DFT results

According to rev-vdW-DF2, an atomically thin sheet of rhombohedral Cl6FeSc in R3, no. 146 (1L) has a net moment of 0.62 μB per atom.

At the DFT (PBE) level, orthorhombic O6Si2Zr in C222, no. 21 shows a mean electron mass of 0.65 electron masses.

According to DFT (PBE), rhombohedral Ca2N(11-20) surface in R-3m, no. 166 (5.4 Å thick film) has a work function of 2.42 eV. In the lab, Ca2N (R-3m) shows a work function of 2.6 eV (photoemission).

According to MACE-MPA-0 (machine-learned potential), tetragonal GeSi3Sn2 in I-4m2, no. 119 has a bulk modulus of 68 GPa.